DFT results

BaGa2Se2Te2 [Cccm]
functional: LDA
calculated lowest direct bandgap: 0.949 eV

SnTiBa2S6 [#225]
functional: MACE-MPA-0 (machine-learned potential)
remark: without LO-TO splitting
ω_max(Γ): 388 1/cm

BN [#216]
functional: PBEsol
remark: without LO-TO splitting
ω_max(Γ): 1051 1/cm
observed: highest zone-centre phonon = 1056 cm⁻¹ (zinc blende (cubic), Raman scattering)

RbTl3S2 [#115], 0.5 GPa
functional: LAK
volume: 36 Å³ per atom